{"compound": "ScLiO₂", "space_group": "I4₁/amd", "method": "BLYP", "mean atomic volume [Å³/atom]": 10.8}
{"compound": "Co₆Rh₃Pd", "space_group": "Amm2", "method": "DFT (r2SCAN)", "remark": "doubtful: it includes the strain energy of another functional's geometry", "energy relative to the composition-weighted average of Rh₂Co₃ and Pd₂Co₃ in their I4/mmm forms [meV per atom]": 11.41}
{"compound": "Mn₂Fr₂BrCl₅", "space_group": "Amm2", "system": "+2.4% axial strain along [100] at fixed cross-section", "method": "hybrid DFT (HSE06)", "remark": "not the ground state; without LO-TO splitting", "ω_max(Γ) [cm⁻¹]": 259}
{"compound": "Rh₆Sm₂BC", "space_group": "Fm3̄m", "method": "HISS", "remark": "doubtful: it includes the strain energy of another functional's geometry", "energy relative to the composition-weighted average of SmRh₃C and SmRh₃B in their Pm3̄m forms [meV per atom]": -4.639}
{"compound": "CsRbPdH2", "space_group": "R3m", "method": "N12", "remark": "without LO-TO splitting", "ω_max(Γ) [cm⁻¹]": 1684}
{"compound": "In4N2PSb", "space_group": "P3m1", "method": "PET-OMat-S (machine-learned potential)", "lowest optical phonon frequency at Γ (imaginary shown as negative) [cm⁻¹]": 25.19}
{"compound": "SnSe₂O₆", "space_group": "P2₁/c", "system": "biaxially strained by +2.4% in the (100) plane, cell otherwise fixed", "method": "DFT (PBEsol)", "E(ε) − E(0) [meV per atom]": 4.975, "avg. in-plane stress (+ = tension) [GPa]": 2.100}
{"compound": "SnGe", "space_group": "R-3m", "system": "-2% biaxial strain in the (0001) plane", "method": "DFT (LDA)", "density of states within about 0.2 eV of the Fermi energy [states/eV per atom]": 0.182, "mean carrier speed at the Fermi energy [10⁵ m/s]": 5.913}
{"compound": "Mg₂NiRh", "space_group": "P4/mmm", "method": "DFT (r2SCAN)", "mass per unit volume [g/cm^3]": 6.140, "mean nearest-neighbour (NN) spacing [Å]": 2.643, "a-axis lattice constant [Å]": 4.273, "lattice parameter c [Å]": 3.113, "⟨dNN⟩ (Mg site, 8-fold coordination) [Å]": 2.643}
{"compound": "Bi₂CdSr₂", "space_group": "Cmc2₁", "method": "DFT (PBEsol)", "mean atomic volume [Å³/atom]": 34.1}
{"compound": "Ag4RhCu", "space_group": "I422", "system": "on the lattice of Mg4RhCu", "method": "MS-B86bl", "density of states within about 0.2 eV of the Fermi energy [states/eV per atom]": 0.473}
{"compound": "RhYLaGe", "space_group": "Amm2", "method": "hybrid DFT (HSE06)", "calculated E_gap [eV]": 0.00}
{"compound": "Sr2AgAs", "space_group": "R-3m", "method": "mBJ", "calculated lowest direct bandgap [eV]": 1.218}
{"compound": "In₂RhIr", "space_group": "Fm3̄m", "method": "BEEF-vdW", "calculated E_gap [eV]": 0.00}
{"compound": "SnCaBr₄", "space_group": "C2/m", "method": "OFR2", "remark": "doubtful: it includes the strain energy of another functional's geometry", "heat of formation [eV per atom]": -1.62}
{"compound": "NaRhS2", "space_group": "P-3m1", "method": "DFT (PBEsol)", "heat of formation [eV per atom]": -0.83}
{"compound": "Ga2B2NAs3", "space_group": "Cm", "method": "hybrid DFT (HSE06)", "mean atomic volume [Å³/atom]": 15.2}
{"compound": "PbS₂", "space_group": "Pnnm", "method": "hybrid DFT (HSE06)", "calculated lowest direct bandgap [eV]": 1.676}
{"compound": "Pb₃MgS₃Se", "space_group": "R3m", "method": "DFT (r2SCAN)", "me* [m_e]": 0.28}
{"compound": "BiLuSr₂O₆", "space_group": "Fm3̄m", "method": "r²SCAN+D3(BJ)", "average ε∞": 4.233, "isotropically averaged refractive index n(λ → ∞)": 2.057, "birefringence Δn (ne − no)": 0.000}
{"compound": "L12 Ni3Fe", "space_group": "Pm-3m", "method": "DFT (r2SCAN)", "magnetic moment per atom [μ_B/atom]": 1.33, "measured": "saturation moment per atom 1.183 μB (magnetic induction)"}
{"compound": "ZrSnSSe3", "space_group": "P3m1", "system": "at 1 GPa", "method": "PET-MAD-S 1.6+D3(BJ) (machine-learned potential)", "remark": "without LO-TO splitting", "ω_max(Γ) [cm⁻¹]": 306}
{"compound": "Ti5VNiPd", "space_group": "Pmm2", "system": "+4.5% biaxial strain in the (100) plane, other dimensions held", "method": "DFT (PBEsol)", "calculated E_gap [eV]": 0.00}
{"compound": "CdPb₄S₃Se₂", "space_group": "I4mm", "system": "+1.5% (110) biaxial strain", "method": "hybrid DFT (HSE06)", "calculated E_gap [eV]": 0.85}
{"compound": "GaPtLaAl₂", "space_group": "I4mm", "method": "AM05", "remark": "doubtful: it includes the strain energy of another functional's geometry", "heat of formation [eV per atom]": -0.86}
{"compound": "Sc2InAlN4", "space_group": "Pm", "system": "+0.5% biaxial strain in the (010) plane", "method": "hybrid DFT (HSE06)", "calculated E_gap [eV]": 2.90}
{"compound": "SnTiSr₂O₆", "space_group": "I4/m", "method": "DFT (r2SCAN)", "maximum zone-centre vibrational frequency of the computational cell [cm⁻¹]": 806.1}
{"compound": "CuMoV₂", "space_group": "Fm3̄m", "method": "DFT (PBEsol)", "remark": "doubtful", "bulk resistivity at room temperature [μΩ cm]": 55.4}
{"compound": "SnSrF₆", "space_group": "P312", "method": "DFT (r2SCAN)", "me* [m_e]": 0.69}
{"compound": "Zn₃CdSeTe₃", "space_group": "R3m", "method": "DFT (r2SCAN)", "lowest optical phonon frequency at Γ (imaginary shown as negative) [cm⁻¹]": 30.75, "average ε∞": 7.505, "isotropically averaged refractive index n(λ → ∞)": 2.740}
{"compound": "Ga₂AuPt₃Mg₄", "space_group": "C2", "system": "+1% (001) biaxial strain", "method": "r²SCAN+SOC", "mean atomic volume [Å³/atom]": 17.9}
{"compound": "IrNaS₂", "space_group": "R3̄m", "method": "DFT (PBEsol)", "remark": "doubtful", "average ε∞": 10.08, "isotropically averaged refractive index n(λ → ∞)": 3.175}